Calculated properties

At the PBEsol level, Sc<sub>3</sub>InGa<sub>2</sub>N<sub>6</sub> (space group #156) shows a harmonic mean of the directional hole effective masses of 0.488 mₑ.
At the PET-OMat-S (machine-learned potential) level, Sc<sub>2</sub>GeTe (space group #194) shows a lowest Γ-point phonon frequency excluding acoustic modes (imaginary reported as negative) of 74.33 cm⁻¹.
According to LDA, SrO4 (space group C2/c) has an electronic density of states near the Fermi level (within about 0.4 eV) of 0.888 states/eV per atom.
According to PBEsol, MgPt<sub>2</sub>Al (space group #139) (same cell size and shape as MgPt<sub>2</sub>In) has a lowest Γ-point phonon frequency excluding acoustic modes (imaginary reported as negative) of 48.60 cm⁻¹.
According to r2SCAN, CaMgSi2P4 (space group I-4) has a static k value of 14.2.
At the r2SCAN level, Sr2PbO4 (space group Pbam) shows a volume of 15.7 Å^3/atom. As measured, Sr2PbO4 (Pbam) has a volume of 15.47 Å³/atom (diffraction).
At the HSE06+D3 level, ZrTi3F8 (space group R3m) shows a volume of 12.1 Å^3/atom.
According to HSE06, CaAuLi (space group #44) (external pressure of 3 GPa) has a lowest Γ-point phonon frequency excluding acoustic modes (imaginary reported as negative) of 57.29 cm⁻¹.
At the r²SCAN+rVV10 level, Sc<sub>2</sub>NiAs (space group #38) (-2% isotropic strain within the (001) plane) shows an electronic density of states near the Fermi level (within about 0.2 eV) of 0.530 states/eV per atom and a mean Fermi velocity ⟨v<sub>F</sub>⟩ of 3.098 10⁵ m/s.
According to r2SCAN, ordered Cd<sub>0.5</sub>Zn<sub>0.5</sub>S<sub>0.75</sub>Se<sub>0.25</sub> (space group #35) has an effective mass of electrons of 0.16 mₑ.
According to MACE-MPA-0 (machine-learned potential), C54 TiSi<sub>2</sub> ([100] axis strained uniaxially by +2.4%) has a volume of 14.2 Å^3/atom. Measurements on unstrained TiSi2 (Fddd) find a volume of 14.14 Å³/atom (diffraction).
At the r2SCAN level, LaHfTaO<sub>6</sub> (space group #102) shows a ρ<sub>calc</sub> of 7.938 g/cm3, an average nearest-neighbour interatomic distance of 2.047 angstrom, a unit-cell parameter a of 4.982 angstrom, a cell length c of 10.02 angstrom and a mean La-site bond distance (CN = 6) of 2.399 angstrom.